{"compound": "orthorhombic ordered Cd0.5Zn0.5S0.5Se0.5", "space_group": "#25", "system": "S-site Cl (Cl_{S}), on 1 of 8 sublattice sites", "method": "DFT-PBEsol", "lattice parameter a [Å]": 4.056, "b lattice parameter [Å]": 4.076, "lattice constant c [Å]": 5.815, "mean distance between the dopant and its 4 nearest neighbours [Å]": 2.692, "change in cell volume per atom [%]": 2.217}
{"compound": "monoclinic ordered LiTa0.5Nb0.5O3", "space_group": "#5", "method": "mBJ", "calculated band gap Eg [eV]": 4.72}
{"compound": "trigonal nickel disilicide", "space_group": "#164", "method": "revPBE", "mean density of states in a window of roughly ±0.2 eV centred on EF [states/eV per atom]": 0.289, "avg. Fermi velocity vF [10⁵ m/s]": 9.653}
{"compound": "rhombohedral AlGaO3", "space_group": "#146", "system": "neutral interstitial O (O_{i}), 40 atoms per supercell", "method": "PBE0", "calculated largest energy gap near the Fermi level [eV]": 6.158, "calculated energy gap between occupied and unoccupied states [eV]": 6.158, "experimental value": "AlGaO3 (alloy, R-3c): band gap = 6.45 eV (film, XPS energy-loss onset)"}
{"compound": "Nb2C", "space_group": "P-3m1", "system": "(10-10) surface, 10.8 Å film", "method": "DFT-PBEsol", "average nearest-neighbor distance ⟨dNN⟩ [Å]": 2.145, "extent of the slab's atomic coordinates along the surface normal [Å]": 9.383, "minimum nearest-neighbour distance [Å]": 2.089}
{"compound": "orthorhombic ordered Hf0.25Ti0.75O2", "space_group": "#38", "system": "O-site F (F_{O}) (site 5 of 6), 3.12% F doping", "method": "DFT-PBEsol", "lattice parameter a [Å]": 3.723, "b lattice parameter [Å]": 6.282, "lattice constant c [Å]": 11.24, "mean distance between the dopant and its 2 nearest neighbours [Å]": 1.948, "change in cell volume per atom [%]": -1.128}
{"compound": "trigonal HfSiC2", "space_group": "#156", "method": "SevenNet-0 (machine-learned potential)", "Voigt–Reuss–Hill shear modulus [GPa]": 69.45, "Young's modulus E in the Hill approximation [GPa]": 186.3, "C11 [GPa]": 315.7, "C12 [GPa]": 145.9, "C13 [GPa]": 141.9, "C33 [GPa]": 277.4}
{"compound": "rhombohedral In2Zn2CdO6", "space_group": "#160", "system": "neutral In on the Cd site (In_{Cd}), 44-atom cell, μi = μi(pure element)", "method": "PET-OMat-S+D3(BJ) (machine-learned potential)", "E_f [eV]": -0.90}
{"compound": "trigonal ordered In0.5Ga0.5Se0.5Te0.5", "space_group": "#156", "method": "SevenNet-0+D3(BJ) (machine-learned potential)", "C44 [GPa]": 3.91, "Poisson's ratio (Voigt–Reuss–Hill average)": 0.353}
{"compound": "monoclinic Ga2InSc3N6", "space_group": "#8", "system": "N-site O (O_{N}) (next to 1 Ga and 5 Sc), on 1 of 12 sublattice sites", "method": "DFT-r2SCAN", "substitution energy [eV]": -2.19}
{"compound": "hexagonal La2ZnP2Te", "space_group": "#187", "system": "(11-20)-oriented surface, film 6.9 angstroms in thickness", "method": "DFT-PBE", "EA [eV]": 3.26}
{"compound": "orthorhombic PbSi2Ge3", "space_group": "#44", "method": "AM05", "remark": "doubtful: it includes the strain energy of another functional's geometry", "formation energy per atom [eV/atom]": 0.14}
{"compound": "monoclinic Al5Ni", "space_group": "#12", "system": "biaxially strained by +4.5% in the (001) plane ({111} in cubic notation)", "method": "DFT-PBEsol", "lattice parameter a [Å]": 4.927, "b lattice parameter [Å]": 8.696, "lattice constant c [Å]": 4.581}
{"compound": "ZrO2", "space_group": "P42/nmc", "system": "neutral O vacancy, 24-atom cell", "method": "DFT (LDA)", "mean outward NN displacement Δr around the defect [Å]": -0.042, "largest host-atom relaxation distance [Å]": 0.081}
{"compound": "Ge2CO2", "space_group": "I-4m2", "system": "sheet, 4 layers", "method": "LAK", "calculated band gap Eg [eV]": 2.19}
{"compound": "monoclinic magnesium metasilicate", "space_group": "#12", "system": "(100)-oriented surface, film 20.7 angstroms in thickness", "method": "PBE+D3(BJ)", "EA [eV]": 3.16}
{"compound": "monoclinic Sn2Hf2S5O3", "space_group": "#8", "method": "DFT-r2SCAN", "remark": "doubtful", "harmonic mean of the directional hole effective masses [m0]": 1.013}
{"compound": "B19 AuTi", "space_group": "#51", "system": "(110)-oriented surface, film 4.9 angstroms in thickness", "method": "DFT-PBEsol", "mean density of states in a window of roughly ±0.2 eV centred on EF [states/eV per atom]": 1.306, "near-EF spin polarization [%]": 11.50, "max. atomic spin moment ms [μB]": 0.674}
{"compound": "monoclinic thorium titanate", "space_group": "#15", "method": "DFT-r2SCAN", "calculated largest energy gap near the Fermi level [eV]": 3.661, "calculated energy gap between occupied and unoccupied states [eV]": 3.661}
{"compound": "monoclinic Al3P2As", "space_group": "#8", "method": "PET-MAD-S 1.6+D3(BJ) (machine-learned potential)", "formation energy per atom [eV/atom]": -0.67}
{"compound": "trigonal magnesium tin nitride", "space_group": "#156", "system": "(11-20)-oriented surface, film 3.5 angstroms in thickness", "method": "SevenNet-0+D3(BJ) (machine-learned potential)", "surface energy per unit area [J/m²]": 1.38}
{"compound": "rhombohedral ordered Cd0.8Hg0.2S", "space_group": "#160", "method": "DFT-PBE", "compression modulus [GPa]": 53}
{"compound": "orthorhombic ordered Ta0.5Nb0.5N", "space_group": "#44", "method": "DFT-PBEsol", "calculated band gap Eg [eV]": 0.42}
{"compound": "trigonal GeSi3C3Sn", "space_group": "#156", "system": "neutral missing Si atom (v_{Si}) (next to 4 C), 32-atom cell, μi = μi(pure element)", "method": "DFT (LDA)", "remark": "doubtful", "E_f [eV]": 4.48}
{"compound": "trigonal GaAl5In6S6Se6", "space_group": "#157", "method": "r2SCAN+rVV10", "remark": "doubtful: it includes the strain energy of another functional's geometry", "formation energy per atom [eV/atom]": -0.77}
{"compound": "orthorhombic PtRu2", "space_group": "#71", "system": "(010)-oriented surface, film 5.7 angstroms in thickness", "method": "DFT-r2SCAN", "surface energy per unit area [J/m²]": 3.03}
{"compound": "NbGaC2", "space_group": "P-3m1", "system": "(11-20) surface, 5.3 Å film", "method": "DFT-PBE", "remark": "doubtful: it includes the strain energy of another functional's geometry", "surface energy per unit area [J/m²]": 1.73}
{"compound": "monoclinic Si3CO8", "space_group": "#5", "system": "neutral missing O atom (v_{O}) (site 1 of 4), 24 atoms per supercell", "method": "DFT-PBEsol", "mean outward NN displacement Δr around the defect [Å]": -0.248, "largest host-atom relaxation distance [Å]": 0.502}
{"compound": "GaInO3", "space_group": "R-3", "method": "DFT-PBE", "volume [Å^3/atom]": 11.6, "experimental value": "GaInO3 (P63/mmc): volume = 11.42 Å³/atom (diffraction)"}
{"compound": "rhombohedral Ni3ZnO4", "space_group": "#166", "system": "Ni-site Li (Li_{Ni}), on 1 of 12 sublattice sites", "method": "DFT-PBEsol", "lattice parameter a [Å]": 5.871, "lattice constant c [Å]": 7.172, "mean distance between the dopant and its 6 nearest neighbours [Å]": 2.151, "change in cell volume per atom [%]": -0.594}
{"compound": "hexagonal Hf5Sc", "space_group": "#189", "system": "(10-10)-oriented surface, film 19.1 angstroms in thickness", "method": "DFT-PBE", "electron work function [eV]": 2.75}
{"compound": "Ge3Si", "space_group": "R3m", "system": "(11-20) surface, 7.9 Å film, hydrogen-capped", "method": "DFT-r2SCAN", "EA [eV]": 3.20}